Calculated properties

Formula & Space group & expt. & Method & Volume per atom [Å^3/atom] \\
\hline
Mg$_4$AuTl & I422, tetragonal & - & DFT-PBEsol & 22.0 \\
Fr2SbIBr4 & I4mm & - & DFT-PBEsol & 42.8 \\
HfNi$_2$Si$_2$ & I4/mmm, tetragonal & - & r²SCAN+rVV10 & 13.2 \\
Ti$_3$Cu & Pm$\bar{3}$n, cubic & Ti3Cu (P4/mmm): volume = 15.53 Å³/atom (diffraction) & DFT (LDA) & 14.4 \\
CsBeAs & C2/m, monoclinic & - & r²SCAN+rVV10 & 28.5 \\
Ti$_5$W$_3$ & Cmmm, orthorhombic & - & DFT-r2SCAN & 16.2 \\
GeN & Pnnm, orthorhombic & - & DFT-r2SCAN & 14.6 \\
cubic VC & - & volume = 9.14 Å³/atom (diffraction) & rVV10 & 9.1 \\